Computed values

| formula | space group | case | method | remark | result | measured |
|---|---|---|---|---|---|---|
| TaGa | #65 | [010] axis strained uniaxially by -3% | rSCAN | doubtful | energy relative to the unstrained cell 6.810 meV/atom | - |
| ordered NiGe0.5Si0.5 | #25 | [001] axis strained uniaxially by +0.8% | LDA | - | density of states within about 0.2 eV of the Fermi level 0.313 states/eV per atom; mean Fermi velocity 5.928 10⁵ m/s | - |
| ordered W0.75Mo0.25O3 | #75 | - | PBE | - | volume 14.2 Å³ per atom | - |
| C14 Laves phase Fe2Ti | - | - | PBE | - | volume 12.8 Å³ per atom | volume 13.00 Å³/atom (diffraction) |
| NbGaC2 | #186 | - | r2SCAN+rVV10 | - | hole mass (harmonic mean over directions) 0.731 m_e | - |
| Mn3Zr3Ge2Si | #189 | - | PBE | - | net moment 0.81 μB per atom | - |
| RuTiBa2O6 | #123 | same cell size and shape as Sr2TiRuO6 | PBE | doubtful | spin polarisation near the Fermi level 15.97 %; largest spin moment on one atom 0.278 μB | - |
| TmFe2In | Fm-3m | - | PBEsol | - | net moment 1.39 μB per atom | - |
| CsW2O6 | Fd-3m | +1% biaxial strain in the (001) plane | SevenNet-0 (machine-learned potential) | - | volume 16.3 Å³ per atom | - |
| ZrGeO4 | #65 | - | PBE+U | - | bulk modulus 199 GPa | ZrGeO4 (I41/a): bulk modulus 238 GPa |
| ordered Rb0.5Li0.5TaO3 | #225 | at 2.5 GPa | PET-OMat-S (machine-learned potential) | - | volume 12.8 Å³ per atom | - |
| Mo3TaTi2 | #65 | +2% isotropic strain within the (001) plane | PET-OMAD-S (machine-learned potential) | - | energy relative to the unstrained cell 7.413 meV/atom; mean in-plane stress, positive in tension 3.841 GPa | - |
| ScGe2SbS5 | P3m1 | - | rev-vdW-DF2 | - | energy of formation -0.81 eV per atom | - |
| CuSiSb2 | #123 | at 2 GPa | PBEsol | - | lattice constant a 3.243 Å; lattice constant c 7.244 Å; density 7.307 g/cm³; mean distance to the nearest neighbour 2.894 Å; shortest distance from Sb to its first shell of neighbours 2.866 Å; longest distance from Sb to its first shell of neighbours 3.438 Å | - |
| Heusler InAg2La | - | +2.25% isotropic strain within the (110) plane | PBE | - | density of states within about 0.2 eV of the Fermi level 0.426 states/eV per atom; mean Fermi velocity 5.763 10⁵ m/s; energy relative to the unstrained cell 6.013 meV/atom; mean in-plane stress, positive in tension 1.702 GPa | - |
| CoMnSb2As2 | #6 | at 8 GPa | PBE | - | volume 17.0 Å³ per atom | - |